First-principles data

Experiment gives SrTe (Fm-3m) a smallest direct gap of 3.6 eV (optical spectroscopy). When rock salt SrTe is calculated with HSE06, the calculated band gap is 2.44 eV.
We ran HSE06 on Be2SiS4 (I-4) and found that its calculated least direct gap is 3.51 eV.
We ran isotropic Eliashberg theory in r2SCAN on InY₃N (Pm3̄m) and found that its superconducting temperature by isotropic Eliashberg theory is 0.0 K.
We ran r2SCAN+rVV10 on SnAgCsTe₃ (C2/c) and found that its formation energy is -0.51 eV/atom.
We ran r2SCAN+rVV10 on Ga₅P₃Se₃ (Pc) and found that its shear modulus is 39 GPa and its Young's modulus is 97 GPa.
When AlGaIn₂SiTe₄ (P3̄m1) is calculated with r2SCAN+rVV10, the magnetic moment is 0.00 μB/atom.
When Sc₂BC₂ (I4/mmm) is calculated with r²SCAN, the calculated band gap is 0.00 eV.
We ran HSE06 on Tl2Ta2Si3O12 (P213) and found that its calculated least direct gap is 5.51 eV and its calculated band gap with spin-orbit coupling is 5.30 eV.
We ran r²SCAN on Si3O6I (C2/m) (gap: G0W0, wavelength: 589, thickness: 500) and found that its calculated Kane energy of the transition across the least direct gap is 0.05 eV.
When CuHf (P4/nmm) is calculated with r2SCAN+D4, the formation energy is -0.13 eV/atom.
We ran r²SCAN on the (013) face of IrNiTa (Pnma) (without spin polarization) and found that its surface energy is 2.43 J/m2.
We ran PBEsol on PdKCsC₂ (P4₁2₁2) and found that its density is 3.88 g/cm³ and its energy above competing phases is 118 meV/atom.
Experiment gives PdS (P42/m) a volume of 17.07 Å³/atom (diffraction). When vysotskite (PdS) (P4₂/m) is calculated with r²SCAN, the volume is 17.4 Å³/atom.
We ran PBEsol on the (60-1) surface of Ca5Sm2Rh (C2/m) and found that its surface energy is 0.56 J/m2.
We ran r²SCAN on Y₃ONS₂ (C2/m) and found that its lattice thermal conductivity in its best direction at 300 K by the Boltzmann equation in r2SCAN is 11.07 W/(m K).
We ran r2SCAN+rVV10 on TiNb2 (Fmmm) and found that its bulk modulus is 152 GPa.